[DFT-PBE] MgZnO2 in P3m1: mean atomic volume = 12.3 Å3/atom
[DFT-PBEsol] tetragonal intermetallic CoFe in #141: mean atomic volume = 10.8 Å3/atom [lab value: CoFe (Pm-3m): volume = 11.66 Å³/atom (diffraction)]
[PET-MAD-S 1.6 (machine-learned potential)] rhombohedral ordered Cd₀.₆₂₅Mg₀.₃₇₅S₀.₈₇₅Se₀.₁₂₅ in #160: mean atomic volume = 24.8 Å3/atom
[GFN1-xTB (tight binding)] orthorhombic ordered W₀.₂₅Mo₀.₇₅S₂ in #25 (remark: doubtful: it relaxed to a cell whose proportions differ from the given one's by over 8%): mean atomic volume = 17.6 Å3/atom
[DFT (LDA)] Hf5C3Sn2 in C2/m, at 3 GPa: mean atomic volume = 15.4 Å3/atom
[PET-OMat-S (machine-learned potential)] tetragonal ordered GeS₀.₅Te₀.₅ in #123: mean atomic volume = 24.0 Å3/atom
[DFT-PBEsol] In4GaN5 in R3m: mean atomic volume = 14.7 Å3/atom
[PET-OMat-S (machine-learned potential)] monoclinic Li₂MnFeO₄ (lithium manganese iron oxide) in #3, biaxial ε∥ = -1%, (001) plane: mean atomic volume = 9.4 Å3/atom
[DFT-r2SCAN] tetragonal intermetallic RhCuAl₂ in #123, biaxial ε∥ = +2%, (001) plane: mean atomic volume = 13.3 Å3/atom
[DFT-PBE] GaAlPSb in Pmm2: mean atomic volume = 25.6 Å3/atom
[PET-OMat-S (machine-learned potential)] orthorhombic PbHgSSe in #25: mean atomic volume = 28.5 Å3/atom
[DFT-PBEsol] trigonal gadolinium oxyselenide in #164, -0.75% uniaxial strain parallel to [0001]: mean atomic volume = 17.4 Å3/atom [lab value: unstrained Gd2O2Se (P-3m1): volume = 17.81 Å³/atom (diffraction)]
[MACE-MPA-0 (machine-learned potential)] CdMgTe2 in P3m1: mean atomic volume = 35.8 Å3/atom
[DFT-PBE] L10 TiGa in P4/mmm, +2.4% biaxial strain in the (001) plane: mean atomic volume = 16.1 Å3/atom
[PET-OMAD-S (machine-learned potential)] YGa4N5 in Immm: mean atomic volume = 10.5 Å3/atom
[WC] trigonal magnesium tin nitride in #156, biaxial ε∥ = +1.6%, (112̄0) plane: mean atomic volume = 14.8 Å3/atom
[DFT-r2SCAN] SnSi3 in P-4m2: mean atomic volume = 23.4 Å3/atom
[DFT-PBEsol] PbTa2O6 in Pnma: mean atomic volume = 13.3 Å3/atom
[DFT-PBEsol] orthorhombic SrScCuS₃ (strontium scandium copper sulfide) in #63: mean atomic volume = 19.4 Å3/atom
[DFT-PBE] rhombohedral intermetallic Li₄AgInSn₂ in #166, +1.5% uniaxial strain parallel to [112̄0]: mean atomic volume = 18.8 Å3/atom
[DFT-PBEsol] orthorhombic KLaHfTiO₆ in #25, biaxial ε∥ = -1.2%, (100) plane: mean atomic volume = 12.6 Å3/atom
[MACE-MPA-0+D3(BJ) (machine-learned potential)] wurtzite lithium chloride: mean atomic volume = 20.2 Å3/atom [lab value: LiCl (Fm-3m): volume = 17.00 Å³/atom (diffraction)]
[DFT-PBE] rhombohedral Mg₂WGeO₆ in #146: mean atomic volume = 11.4 Å3/atom
[MACE-MPA-0 (machine-learned potential)] orthorhombic ordered Ni₂Ge₀.₅Si₀.₅ in #59, -1.6% uniaxial strain parallel to [010]: mean atomic volume = 11.3 Å3/atom